Computed values

Crystal, Symmetry, System, Theory, Calculated band gap [eV], measured
MgZn2O3, I-4m2, -2% (001) biaxial strain, MS1, 1.71, "MgZn2O3 (alloy, P63mc): band gap = 3.99 eV (film, optical transmission)"
TlPF6 (thallium(I) hexafluorophosphate), R-3, -, HSE06, 7.50, -